According to r2SCAN+D3(BJ), a film with its surfaces parallel to the (100) planes of magnesium zinc telluride (MgZn2Te3) (about 11 Å thick ({110} on the underlying cubic axes), with Se for the outermost Te) has an E_vac − E_VBM of 5.70 eV.

At the WC level, the (0001) surface of β-Si3N4 in P63/m (7.3 Å film) shows an E_vac − E_VBM of 5.79 eV.

According to PBE, a nanosheet of BrCdCl5Ge (remark: doubtful) has an E_vac − E_VBM of 7.38 eV.

According to rev-vdW-DF2, a nanosheet of CaCl2 (calcium dichloride) in No. 166 (1 layer) has an E_vac − E_VBM of 8.35 eV.

At the LDA level, the (11-20) surface of ferroelectric LiTaO3 in R3c (7.7 Å film) shows an E_vac − E_VBM of 7.26 eV.

At the HSE06 level, a nanosheet of SiAs (silicon monoarsenide) shows an E_vac − E_VBM of 5.86 eV.

According to PBE+D3(BJ), a nanosheet of ordered W0.5Mo0.5Te2 in No. 8 (2 layers) (remark: doubtful) has an E_vac − E_VBM of 4.70 eV.

According to RPBE, the (110) surface of B1 caesium fluoride (4.3 Å film) has an E_vac − E_VBM of 5.16 eV.

At the RPBE level, the (11-20) surface of ordered AlP0.5As0.5 in No. 160 (11.8 Å film) shows an E_vac − E_VBM of 5.43 eV.

When ZnSnP2 (I-42d) is measured, the ionisation energy is 5.2 eV. According to PBEsol, the (110) surface of chalcopyrite zinc tin diphosphide in No. 122 (4.0 Å film) has an E_vac − E_VBM of 5.39 eV.

According to HSE06@PBE, a sheet of W2MoS3Se3 in Cm (2 layers) (remark: doubtful) has an E_vac − E_VBM of 5.55 eV.

According to PBEsol, the (11-20) surface of AlBNSb in No. 156 (6.8 Å film) has an E_vac − E_VBM of 4.44 eV.

At the PBEsol level, the (010) surface of SrSnS2 in P21/c (17.5 Å film) shows an E_vac − E_VBM of 3.80 eV.

According to rev-vdW-DF2, a nanosheet of ordered Hf0.5Zr0.5S2 in No. 12 (2 layers) has an E_vac − E_VBM of 6.57 eV.

At the PBE level, the (010) surface of beta-platinous iodide (8.5 Å film) shows an E_vac − E_VBM of 5.47 eV.

At the RPBE level, the (010) surface of AlAsGa2P2 in No. 44 (7.8 Å film) shows an E_vac − E_VBM of 5.25 eV.

According to PBEsol, the (11-20) surface of ordered Mg0.25Zn0.75S0.5Se0.5 in No. 156 (9.8 Å film) has an E_vac − E_VBM of 5.84 eV.

At the PBEsol level, the (11-20) surface of As2GaIn2Sb in No. 156 (6.5 Å film) shows an E_vac − E_VBM of 4.84 eV.

At the PBEsol level, the (100) surface of ZrO2 (zirconium(IV) oxide) in No. 137 (5.4 Å film) shows an E_vac − E_VBM of 4.74 eV.

According to HSE06@PBE, the (110) surface of low-cristobalite gallium(III) phosphate (5.0 Å film) has an E_vac − E_VBM of 9.72 eV.

According to HSE06@PBE, the (10-10) surface of 2H-SiC in P63mc (5.4 Å film, hydrogen-capped) has an E_vac − E_VBM of 5.69 eV.

At the PBE+D3 level, a sheet of Sb2Te3 in Pnma (1 layer) shows an E_vac − E_VBM of 4.95 eV.

Measurements on the (110) surface of InP (F-43m) find an ionisation energy of 5.69 eV ((110) face, photoelectric threshold). At the LDA level, the (110) surface of InP (indium monophosphide) (12.4 Å film) shows an E_vac − E_VBM of 5.33 eV.

Experiment gives ZnS (phase not stated) an ionisation energy of 7.5 eV. According to LDA, the (10-10) surface of 6H-ZnS in P63mc (11.1 Å film) has an E_vac − E_VBM of 5.15 eV.